First-principles data

CrMoB4 (P-6m2) | PET-OMat-S (machine-learned potential) | ΔEf: -0.41 eV/atom
MnMg (Pm-3m) | r2SCAN+rVV10 (remark: not the ground state) | total magnetic moment per atom: 1.96 μB per atom
ordered Hf0.5Zr0.5O2 (Pc, monoclinic), +1% (010) biaxial strain, out-of-plane dimension fixed | GGA-PBEsol | static relative permittivity: 20.2 [experimental value: Hf0.5Zr0.5O2 (ferroelectric orthorhombic, Pca21): static permittivity 40 (film, 10 nm, C-V measurement)]
SbSc (Fm-3m, cubic), in the unit cell of ScAs | r²SCAN | DOS near EF (about ±0.2 eV): 0.149 states/eV per atom
MnTa2V (P2/m, monoclinic), +2% (001) biaxial strain, out-of-plane dimension fixed | SCAN | DOS near EF (about ±0.2 eV): 0.966 states/eV per atom | avg. Fermi velocity vF: 3.735 10⁵ m/s
NbO8TaY2 (C2, monoclinic), uniaxial [001] strain of -1.5% | HSE06 | theoretical minimum direct band gap: 5.476 eV
B2 AlRu (Pm-3m, cubic) | LAK | V/N: 13.6 Å^3/atom [experimental value: volume 13.39 Å³/atom (diffraction)]
MnS6Ta3 (P6_3/mcm, hexagonal) | MACE-MPA-0 (machine-learned potential) (remark: without LO-TO splitting) | top zone-centre optical mode: 355 cm⁻¹
F14MnNa2Zr2 (C2/m, monoclinic) | r²SCAN | max. atomic spin moment ms: 3.270 μ_B
Fe2O6SrZr (P4/mmm, tetragonal) | LDA | total magnetic moment per atom: 0.32 μB per atom
HfZrGe2O8 (I-4), +1% uniaxial strain along [110], other dimensions held | GGA-PBE (remark: doubtful) | hole eff. mass (directional harmonic avg.): 1.477 m_e
O2Ti (P6_3/mmc, hexagonal) | CHGNet 0.3.0+D3(BJ) (machine-learned potential) | V/N: 24.6 Å^3/atom [experimental value: O2Ti (P42/mnm): volume 10.40 Å³/atom (diffraction)]
Co2NiPtSi4 (Pm, monoclinic) | GFN1-xTB (tight binding) (remark: doubtful: it relaxed to a cell whose proportions differ from the given one's by over 8%) | lowest optical-branch frequency at the BZ center (negative for an imaginary mode): 89.27 cm⁻¹
Te4TiZn (P2/m, monoclinic) | LDA (remark: doubtful: it includes the strain energy of another functional's geometry) | ΔEf: -0.28 eV/atom
ordered MoS0.5Se1.5 (P3m1, trigonal), (0001) biaxial strain, ε = +2% | PET-OMAD-S+D3(BJ) (machine-learned potential) | strain-induced change in total energy: 10.94 meV/atom | avg. in-plane stress (+ = tension): 4.703 GPa
ordered Ge0.25Si0.75 (P3m1, trigonal), (0001) biaxial strain, ε = +2.4% | GFN1-xTB (tight binding) | electron effective mass m*: 0.31 m_e
ordered HfSe0.5Te1.5 (Pm, monoclinic) | PW91 | V/N: 31.4 Å^3/atom
NbWN2I2 (Cm) | PBE+D3(BJ) | unit-cell edge length a: 11.94 Å | b: 3.256 Å | unit-cell edge length c: 5.632 Å | calculated density: 8.558 g/cm3 | nearest-neighbor distance averaged over all atoms: 2.308 Å | lattice angle β of the conventional cell: 98.17 °
Fe3Ni8Pt (Pmmm, orthorhombic) | GGA-PBE | DOS near EF (about ±0.4 eV): 0.864 states/eV per atom | spin polarization near the Fermi level: -55.80 % | max. atomic spin moment ms: 2.905 μ_B
ZrMoCN (P-3m1) | PET-MAD-S 1.6 (machine-learned potential) | V/N: 11.8 Å^3/atom
AlN | PET-OMAD-S+D3(BJ) (machine-learned potential) (remark: without LO-TO splitting) | top zone-centre optical mode: 727 cm⁻¹ [experimental value: AlN (F-43m): highest zone-centre phonon 646 cm⁻¹ (film, infrared spectroscopic ellipsometry)]
InGaN2 (Pmn21), -2% uniaxial strain along [010] | HSE06@PBE | theoretical VBM–CBM gap: 1.35 eV [experimental value: In0.5Ga0.5N (alloy, wurtzite, P63mc): band gap 1.75 eV (film, 295 K, optical absorption)]
ordered AlAs0.5Sb0.5 (P-4m2, tetragonal) | PET-OMAD-S+D3(BJ) (machine-learned potential) | lowest optical-branch frequency at the BZ center (negative for an imaginary mode): 73.07 cm⁻¹
Au2InLu (Fm-3m, cubic) | r²SCAN | V/N: 20.3 Å^3/atom [experimental value: volume 19.84 Å³/atom (diffraction)]
O10Ta3V (Amm2, orthorhombic) | PBE+U | V/N: 16.6 Å^3/atom
ordered Ga0.75Al0.25As (P3m1, trigonal) | GGA-PBEsol | electron effective mass m*: 0.05 m_e
ordered Si0.25Ge0.75 (P3m1, trigonal) | GFN1-xTB (tight binding) (remark: without LO-TO splitting) | top zone-centre optical mode: 324 cm⁻¹
SrPbCl4 (R-3m), +4.5% uniaxial strain along [11-20] | GGA-PBEsol | theoretical minimum direct band gap: 4.137 eV
Cs2Fe2O7Sb2 (P-3m1, trigonal) | PBE+U | total magnetic moment per atom: 0.00 μB per atom
InGaPSb (R3m), -1.6% uniaxial strain along [0001] | PET-OMat-S (machine-learned potential) | V/N: 28.3 Å^3/atom
Fe2MnNi3 (Pmma, orthorhombic), uniaxial [001] strain of +0.75% | MEAM (force field) | strain-induced change in total energy: 0.378 meV/atom | σ_uniaxial (tensile > 0): 1.400 GPa
ordered In0.5Al0.5N (P3m1, trigonal) | r²SCAN | ΔEf: -0.74 eV/atom